Calculated properties

PBEsol predicts that intermetallic Ni4Cu3 (I4/mmm, #139) has an average volume per atom of 10.7 Å³/atom. HSE06+D3(BJ) predicts that intermetallic AuSnBi (R-3m, #166) has an average volume per atom of 25.7 Å³/atom. r2SCAN+rVV10 gives tungsten molybdenum telluride (WMoTe4) (Amm2, #38) an average volume per atom of 26.4 Å³/atom. PBEsol predicts that silver lead tin oxide (Ag2PbSnO4) (P-6m2, #187) has an average volume per atom of 16.4 Å³/atom. PET-OMat-S (machine-learned potential) predicts that tin tantalum oxide (SnTa2O6) (C2/c, #15) has an average volume per atom of 13.4 Å³/atom. As measured, SnTa2O6 (Cc) has a volume of 12.85 Å³/atom (diffraction). PET-MAD-S 1.6 (machine-learned potential) gives magnesium cadmium mercury telluride (Mg2Cd2HgTe5) (Cm, #8) an average volume per atom of 34.6 Å³/atom. PBEsol predicts that Ti3SbO2 (P-3m1, #164) (under 9 GPa) has an average volume per atom of 12.0 Å³/atom. PBEsol+D3(BJ) predicts that lead mercury telluride (PbHg2Te3) (P-3m1, #164) has an average volume per atom of 27.8 Å³/atom. HISS gives zinc copper oxide (Zn7CuO8) (P4/mmm, #123) an average volume per atom of 9.6 Å³/atom. r2SCAN gives Si2CP4 (Aea2, #41) an average volume per atom of 21.0 Å³/atom. EAM (force field) gives intermetallic Ta5Mo (Cmmm, #65) (under 16 GPa) an average volume per atom of 16.4 Å³/atom. PBEsol gives B2 RuAl (Pm-3m) an average volume per atom of 13.2 Å³/atom. Experiment gives RuAl (Pm-3m) a volume of 13.39 Å³/atom (diffraction). SevenNet-l3i5 (machine-learned potential) predicts that intermetallic La2Pt3ZnSn4 (P-4m2, #115) ((001) biaxial strain, ε = +1.5%) has an average volume per atom of 23.5 Å³/atom. r2SCAN+D3(BJ) predicts that VNbO5 (P4/nmm) has an average volume per atom of 13.1 Å³/atom. PET-OMat-S (machine-learned potential) gives B20 CoGe ((111) biaxial strain, ε = +1.5%) an average volume per atom of 12.7 Å³/atom. MS1 gives BaTeBr (Immm, #71) an average volume per atom of 40.7 Å³/atom. PBEsol predicts that barium scandium sulfide (Ba2Sc2S5) (Ima2, #46) has an average volume per atom of 26.6 Å³/atom. PBEsol predicts that titanium niobium vanadium oxide (Ti2NbVO8) (P2/m, #10) ((001) biaxial strain, ε = +1.5%) has an average volume per atom of 10.8 Å³/atom. r2SCAN gives intermetallic Fe3Ni5 (P4/mmm, #123) an average volume per atom of 11.0 Å³/atom. MACE-MPA-0 (machine-learned potential) gives iridium nickel selenide (Ir5NiSe8) (F-43m, #216) an average volume per atom of 20.0 Å³/atom. r2SCAN+SOC gives intermetallic Ta5Al (C2/m, #12) (under 9 GPa) an average volume per atom of 17.0 Å³/atom. r2SCAN predicts that intermetallic NbFe2Pd8 (C2/m, #12) has an average volume per atom of 14.7 Å³/atom. PBEsol predicts that B2 TiRu (Pm-3m, #221) has an average volume per atom of 14.1 Å³/atom. In the lab, TiRu (Pm-3m) shows a volume of 14.42 Å³/atom (diffraction). r2SCAN+SOC gives barium gold tin arsenide (Ba2Au3Sn4As) (P-4m2, #115) an average volume per atom of 26.5 Å³/atom. PBEsol gives intermetallic Co2Ag2CuNi (C2/m, #12) an average volume per atom of 12.7 Å³/atom. WC predicts that intermetallic AgCo3Al4 (P4/mmm, #123) has an average volume per atom of 12.5 Å³/atom. HSE06 gives Al8P5As3 (Amm2, #38) an average volume per atom of 21.4 Å³/atom. HSE06 gives intermetallic Sc2CuIn3 (P3m1, #156) an average volume per atom of 21.5 Å³/atom. PBEsol gives GaSb2Se (R3m, #160) an average volume per atom of 25.4 Å³/atom. PBEsol gives CoAuCu4 (Pmmm) an average volume per atom of 12.2 Å³/atom. WC gives BaHgAsF (P4/nmm, #129) (under 1.5 GPa) an average volume per atom of 21.3 Å³/atom. r2SCAN predicts that MgCs2SiTeSe3 (Cm, #8) has an average volume per atom of 33.9 Å³/atom.